SrPtCd (Pnma): theory against experiment

### Volume
| source | value | notes |
|---|---|---|
| expt. | 24.41 Å³/atom | 298 K, diffraction |
| PBE | 24.89 Å³/atom | calculated |
| r2SCAN | 24.27 Å³/atom | calculated |
| r2SCAN+rVV10 | 23.82 Å³/atom | calculated |